| crystal | symmetry | system | method | remark | result | measured |
|---|---|---|---|---|---|---|
| Ag2Zn(SCN)4 | C2/c | - | r2SCAN+rVV10 | - | elongation of the equilibrium shape 1.223; flatness of the equilibrium shape 1.51; share of the equilibrium shape on its main form of face 46 %; mean surface energy of the equilibrium shape 0.26 J/m²; formation energy of a 5 nm particle 0.145 eV per atom | - |
| barium magnesium germanide BaMg2Ge2 | I4/mmm | - | r2SCAN | - | volume 24.7 Å³/atom | volume = 24.71 Å³/atom (diffraction) |
| hafnium tin oxide HfSnO4 | P2/c | - | r2SCAN | - | mean surface energy of the equilibrium shape 1.48 J/m²; share of the equilibrium shape on its main form of face 29 %; flatness of the equilibrium shape 1.06; elongation of the equilibrium shape 1.09; sphericity of the equilibrium shape 0.935; formation energy of a 5 nm particle -2.662 eV per atom | - |
| thallium tin telluride Tl4SnTe3 | I4/mcm | - | r2SCAN+rVV10 | - | bulk modulus 34 GPa | - |
| calcium tin oxide Ca6Sn2O | Fm-3m | Cu interstitial | the study of a defect (r2SCAN, against HSE06's band edges) | - | defect's formation energy in mid-gap, under the growth that favours it 1.50 eV; interstitial's formation energy in mid-gap, from its element 1.25 eV | - |
| SiAsN3 | P21 | - | HSE06 | - | calculated least direct gap 5.01 eV; calculated band gap with spin-orbit coupling 4.82 eV | - |
| LaPd6Si4 | P-6m2 | - | r2SCAN | - | shear modulus 53 GPa; Young's modulus 144 GPa | - |
| AlHf3N4 | Pm-3m | (110) surface | r2SCAN+rVV10 | - | surface energy 1.40 J/m2 | - |
| Ge2TeSe | Pm | - | r2SCANh | - | volume 27.9 Å³/atom | - |
| manganese aluminum germanide Mn6AlGe | C2/m | - | r2SCAN+rVV10 | - | mean energy of a set of vacancies 1.60 eV | - |
| barium scandium oxide BaScO3 | Pm-3m | - | r2SCAN+rVV10 | with most of the surface rearranged | elongation of the equilibrium shape 1; flatness of the equilibrium shape 1; mean surface energy of the equilibrium shape 1.012 J/m²; formation energy of a 5 nm particle -3.008 eV per atom; sphericity of the equilibrium shape 0.97 | - |
| La8Ti8Sb7AsO48(11-20) surface | P312 | - | r2SCAN | - | surface energy 1.99 J/m2 | - |
| zinc manganese oxide ZnMnO3 | R-3 | - | r2SCAN+U+rVV10 | - | bulk modulus 199 GPa | - |
| GdNbO4 | I41/a | - | r2SCAN | without LO-TO splitting | highest zone-center phonon frequency 803 cm-1 | - |
| niobium selenide Nb3Se2 | I4/mmm | scheme: MBD-FI, parts: layers | HSE06+MBD-FI (on r2SCAN+D4's structures) | - | exfoliation energy in HSE06+MBD-FI 31.8 meV/Å² | - |
| Hg7Cd8TcTe8S8 | P1 | - | r2SCAN+rVV10 | - | formation energy -0.34 eV/atom | - |